Calculated properties

According to r2SCAN, CdI2-type ZrSe2 has a cell volume per atom of 27 Å³ per atom.

According to BEEF-vdW, Ni31Si12 (#150) has a cell volume per atom of 11 Å³ per atom. Measurements on it find a volume of 11.01 Å³/atom (diffraction).

According to PBE0, wurtzite MgTe has a cell volume per atom of 34 Å³ per atom. Experimentally, it has a volume of 32.42 Å³/atom (diffraction).

At the PBE level, rock salt LaN shows a cell volume per atom of 19 Å³ per atom. Experimentally, it has a volume of 18.50 Å³/atom (diffraction).

According to HSE06, LiGaSe2 (Pna21) has a cell volume per atom of 23 Å³ per atom. Measurements on it find a volume of 22.98 Å³/atom (diffraction).

At the r2SCAN+D4 level, BaMn2As2 (#139) shows a cell volume per atom of 23 Å³ per atom.

According to PET-OMATPES (a learned potential that was trained on r2SCAN), at its own relaxed structure and not DFT's, Heusler Ni2NbGa (#225) has a cell volume per atom of 13 Å³ per atom.

At the LAK level, cubic EuTiO3 shows a cell volume per atom of 12 Å³ per atom. As measured, it has a volume of 11.91 Å³/atom (diffraction).

At the r2SCAN+rVV10 level, η-TiNi3 (P63/mmc) shows a cell volume per atom of 11 Å³ per atom. Experiment gives it a volume of 11.67 Å³/atom (diffraction).

At the revPBE+D3 level, MgCu2-type LaAl2 shows a cell volume per atom of 21 Å³ per atom.

At the SCAN level, Tl6SeI4 (#128) shows a cell volume per atom of 38 Å³ per atom. As measured, Tl6SeI4 (P4/mnc) has a volume of 37.04 Å³/atom (diffraction).

According to vdW-DF2, triclinic TlSbS2 (remark: it relaxed far from the starting structure) has a cell volume per atom of 32 Å³ per atom. As measured, it has a volume of 26.66 Å³/atom (diffraction).